Calculated properties

Within r²SCAN+U, bismuth uranate [P-3m1] is found to have a volume of 14 Å³/atom.
YCuS2 [P21/c] was studied in r2SCAN, where its volume equals 19 Å³/atom. When YCuS2 (Pnma) is measured, the volume is 21.06 Å³/atom (diffraction).
Al10Co3Fe7 [P2/m] was studied in r2SCAN, where its volume equals 12 Å³/atom.
B2F2O3Sr [P31m] (non-spin-polarized) was studied in r²SCAN+rVV10, where its volume equals 10 Å³/atom.
Within r²SCAN+U+rVV10, MnGeTeO6 [Pna21] is found to have a volume of 12 Å³/atom.
Ag2MgS4Sn [P-42m] was studied in r2SCAN, where its volume equals 24 Å³/atom.
Fe3Rh4Sn [Im-3m] was studied in r2SCAN, where its volume equals 14 Å³/atom.
marokite-type trimanganese tetraoxide was studied in r²SCAN+U, where its volume equals 10 Å³/atom. In experiments on Mn3O4 (I41/amd), the volume is 11.21 Å³/atom (diffraction).